Calculated properties

crystal & space group & system & method & remark & result & lab value \\
\hline
orthorhombic Nb$_{4}$Zn$_{3}$Ga$_{6}$Si$_{3}$ & Pmm2, orthorhombic & - & GGA-PBEsol & - & E$_{form}$ -0.32 eV per atom & - \\
orthorhombic Ta$_{2}$O$_{5}$ & Pmmn, orthorhombic & (100) in-plane biaxial strain of -0.5% & CHGNet 0.3.0+D3(BJ) (machine-learned potential) & - & ΔE vs. the undeformed cell 0.792 meV atom⁻¹; average in-plane stress (tensile positive) -1.887 GPa & - \\
tetragonal Sr$_{2}$BiNbO$_{6}$ & P4/mmm, tetragonal & - & GGA-PBE & doubtful: it includes the strain energy of another functional's geometry & E$_{form}$ -2.24 eV per atom & - \\
rhombohedral InSbNi$_{2}$O$_{6}$ & R3, rhombohedral & - & GGA-PBEsol & - & lattice parameter along the a axis 5.204 Å; unit cell dimension c 13.98 Å; calculated density 6.837 g/cm3; average nearest-neighbor distance ⟨d$_{NN}$⟩ 2.019 Å; shortest In–neighbor distance in the first coordination shell 2.114 Å; distance from indium to the furthest atom in its first coordination sphere 2.268 Å & a = 5.216, c = 14.014 Å (ordered corundum derivative (Ni3TeO6 type), powder, hexagonal setting, quoted from earlier experiment) \\
orthorhombic InCuO & Aem2, orthorhombic & -1% [100] uniaxial strain & MACE-MPA-0 (machine-learned potential) & - & cell volume per atom 17.4 A^3/atom & - \\
orthorhombic FeCoPdNi & Pmmm, orthorhombic & (100) in-plane biaxial strain of +3% & GGA-PBEsol & - & magnetic moment 1.39 μB/atom & unstrained Fe0.25Co0.25Ni0.25Pd0.25 (alloy, Fm-3m): saturation moment per atom = 1.478 μB (magnetization isotherm at 50 K) \\
tetragonal SrO$_{2}$ & I4/mmm, tetragonal & - & MACE-MPA-0 (machine-learned potential) & without LO-TO splitting & highest Γ-point phonon frequency 876 1/cm & highest zone-centre phonon = 865 cm⁻¹ (powder, Raman) \\
hexagonal KCo$_{2}$Hg$_{9}$ & P6/mmm, hexagonal & +2% [1$\bar{1}$00] uniaxial strain & PET-OMat-S (machine-learned potential) & - & cell volume per atom 25.2 A^3/atom & - \\
orthorhombic GeC & Pnnm, orthorhombic & - & GGA-PBEsol & - & cell volume per atom 12.2 A^3/atom & - \\
monoclinic Fe$_{4}$CoNi & Pm, monoclinic & - & PW91 & - & electronic DOS in a window of about ±0.2 eV centered on the Fermi energy 0.935 states/eV per atom; spin polarization around the Fermi energy -28.15 %; maximum local spin moment 2.500 Bohr magnetons & - \\
SnSi3CGe3 & Cm & +1% uniaxial strain along [100] & GFN1-xTB (tight binding) & doubtful: the gap is so narrow that the bands may be crossed or inverted & theoretical bandgap 0.07 eV & - \\
ReO3-type WO$_{3}$ & - & -3% biaxial (110) strain at constant perpendicular cell length & GGA-PBEsol & without LO-TO splitting & highest Γ-point phonon frequency 745 1/cm & - \\